DFT results

In the lab, Ca1 Mg1 Si1 (Pnma) shows a = 7.482, b = 4.432, c = 8.313 Å (on the paper's own axes). According to MS2, Ca1 Mg1 Si1 (Pnma, No. 62) has a cell length a of 7.436 Å, a unit-cell edge length b of 4.405 Å and a cell length c of 8.272 Å.
Experimentally, GeS (Pnma) has a = 10.44, b = 3.65, c = 4.3 Å (diffraction, on the paper's own axes). According to revPBE, orthorhombic GeS (remark: it relaxed far from the starting structure) has a cell length a of 16.545 Å, a unit-cell edge length b of 3.613 Å and a cell length c of 4.850 Å.
As measured, UN (Fm-3m) has a = 4.89 Å. At the vdW-DF2 level, UN (Fm-3m) shows a cell length a of 5.028 Å.
In experiments on MnSi (P213), a = 4.556 Å (diffraction). According to r²SCAN+D3, FeSi-type MnSi has a cell length a of 4.534 Å.
Experiment gives MgB2 (P6/mmm) a = 3.086, c = 3.522 Å (hexagonal). According to revTPSS, hexagonal MgB$_{2}$ has a cell length a of 3.068 Å and a cell length c of 3.499 Å.
In experiments on Ho1 Ir1 (Pm-3m), a = 3.383 Å (diffraction). At the vdW-DF2 level, Ho1 Ir1 (Pm-3m, No. 221) shows a cell length a of 3.500 Å.
In the lab, FeCO3 (R-3c) shows a = 4.69, c = 15.42 Å (siderite, powder, natural mineral in iron ore, XRD Rietveld refinement). At the r²SCANh level, siderite (FeCO$_{3}$) shows a cell length a of 4.675 Å and a cell length c of 15.280 Å.
Measurements on As3 Sn4 (R-3m) find a = 4.09, c = 36.06 Å (laitakarite type). At the SCAN level, As3 Sn4 (R-3m, No. 166) shows a cell length a of 4.102 Å and a cell length c of 36.229 Å.
In experiments on ScAl (Pm-3m), a = 3.45 Å (CsCl type, 298 K). According to GGA-PBE, CsCl-type ScAl has a cell length a of 3.379 Å.
In the lab, TaRh3 (Pm-3m) shows a = 3.86 Å. According to revTPSS, L12 TaRh3 (Pm-3m) has a cell length a of 3.848 Å.
At the optB88-vdW level, B4 Be4 Na2 O11 (P1, No. 1) shows a cell length a of 8.891 Å, a unit-cell edge length b of 12.737 Å, a cell length c of 15.314 Å, an angle between the b and c axes of 89.98 degrees, a lattice parameter β of 89.99 degrees and a unit cell angle ∠(a, b) of 69.48 degrees.
According to MS2, Al6 Be1 O10 (P2$_{1}$/c, No. 14) has a cell length a of 8.912 Å, a unit-cell edge length b of 13.807 Å, a cell length c of 9.544 Å and a lattice parameter β of 90.03 degrees.